Formula  Symmetry  System  Functional  Remark  Result  measured
GeO4Ti  Cmmm  on the lattice of SnGeO4  hybrid DFT (HSE06)  -  calculated smallest valence-to-conduction band gap at the same k-point 2.385 eV  -
Hg2SeTe  P-4m2  -  Stillinger-Weber (force field)  -  V/N 30.8 Å^3/atom  -
Si8Ti3Zr  Amm2  -  rev-vdW-DF2  doubtful: the average over energy may be far from the value at the Fermi level itself, and can even change the other way  N(E) within ~0.4 eV of E_F 0.294 states/eV per atom  -
α-cristobalite-like CO2  P41212  -  PBEsol+D3(BJ)  -  V/N 7.4 Å^3/atom  CO2 (Pa-3): volume 14.82 Å³/atom (150 K, diffraction)
sinoite (N2OSi2)  -  +1% biaxial strain in the (100) plane  DFT-PBEsol  -  lattice parameter along the a axis 8.892 Å; b lattice parameter 5.576 Å; unit-cell edge length c 4.916 Å; volumetric mass density 2.730 g/cm^3; mean NN distance 1.673 Å; minimum distance from O to its nearest neighbors 1.632 Å  N2OSi2 (Cmc21): a = 8.843, b = 5.473, c = 4.835 Å (on the paper's own axes); unstrained N2OSi2 (sinoite, Cmc21): density 2.84 g/cm³
GaRhTi2  Pmmm  -  DFT (LDA)  -  N(E) within ~0.2 eV of E_F 1.021 states/eV per atom; average electron speed at the Fermi level 2.846 10⁵ m/s  -
GeIrMoSi  Pmm2  at 3 GPa  DFT (r2SCAN)  -  lattice parameter along the a axis 3.020 Å; b lattice parameter 4.269 Å; unit-cell edge length c 12.88 Å; volumetric mass density 11.67 g/cm^3; mean NN distance 2.591 Å; minimum distance from Si to its nearest neighbors 2.570 Å  -
2H-AsGa  -  -2.25% uniaxial strain along [11-20]  revPBE  -  total energy per atom referenced to zero strain 4.109 meV per atom; axial stress under uniaxial loading (tensile positive) -2.278 GPa  -
NiO3Zn2  P-3m1  -1% biaxial strain in the (0001) plane  DFT-PBE  -  out-of-plane strain ε_⊥ for the (0001) orientation 0.936 %  -
Ti2NbVO8  Immm  -2.4% biaxial strain in the (010) plane  PET-OMat-S (machine-learned potential)  -  V/N 10.7 Å^3/atom  -
Cu2GaInO4  P-3m1  -  SevenNet-l3i5 (machine-learned potential)  -  lowest zone-center optical phonon frequency (negative if imaginary) 46.77 cm⁻¹  -
HfSe2  P4_2/nmc  -  mBJ  -  calculated VBM–CBM gap 0.94 eV  HfSe2 (1T): band gap 1.1 eV (indirect)
Ca5ZnO6  Amm2  -  rigid-ion Morse (force field)  -  V/N 15.8 Å^3/atom  -
rutile SnO2  P42/mnm  +1.5% uniaxial strain along [001], other dimensions held  rigid-ion Morse (force field)  -  total energy per atom referenced to zero strain 3.430 meV per atom; axial stress under uniaxial loading (tensile positive) 6.048 GPa  -
27R-CSi  -  -  DFT (r2SCAN)  -  lattice parameter along the a axis 3.077 Å; unit-cell edge length c 67.98 Å; volumetric mass density 3.225 g/cm^3; mean NN distance 1.884 Å; minimum nearest-neighbour distance for Si 1.883 Å  a = 3.073, c = 67.86 Å (27R), density 3.21 g/cm³ (27R)
MgO4Pb3  P4/mmm  -  DFT (LDA)  -  V/N 15.9 Å^3/atom  -
CoFeNiPt  Pmmm  -0.8% uniaxial strain along [001]  EAM (force field)  -  V/N 11.7 Å^3/atom  -
AsInScTa  Pmmn  -  DFT-PBEsol  -  N(E) within ~0.2 eV of E_F 0.511 states/eV per atom  -
InN6Sc5  P2/m  +1% uniaxial strain along [010]  DFT-PBE  -  lattice parameter along the a axis 5.562 Å; b lattice parameter 3.255 Å; unit-cell edge length c 7.861 Å; volumetric mass density 4.943 g/cm^3; mean NN distance 2.249 Å; minimum distance from N to its nearest neighbors 2.213 Å  -
CN7Ti8  Cmmm  -  DFT-PBEsol  -  N(E) within ~0.4 eV of E_F 0.387 states/eV per atom  -
CsCl-type AlNi  -  +0.75% biaxial strain in the (001) plane  revPBE  -  V/N 12.4 Å^3/atom  unstrained AlNi (Pm-3m): volume 11.96 Å³/atom (diffraction)
MoS2Se2W  Cm  +3.6% uniaxial strain along [001], other dimensions held  GFN1-xTB (tight binding)  doubtful: it relaxed to a cell whose proportions differ from the given one's by over 8%  hole effective mass (harmonic mean over directions) 0.878 m_e; total energy per atom referenced to zero strain 11.04 meV per atom; axial stress under uniaxial loading (tensile positive) 5.203 GPa  -
Co6Cu  P-3m1  -  DFT (LDA)  doubtful: it includes the strain energy of another functional's geometry  ΔE_f 0.04 eV/atom  -
AlGaO6Sc2  P-6m2  -  DFT-PBE  -  calculated VBM–CBM gap 2.90 eV  -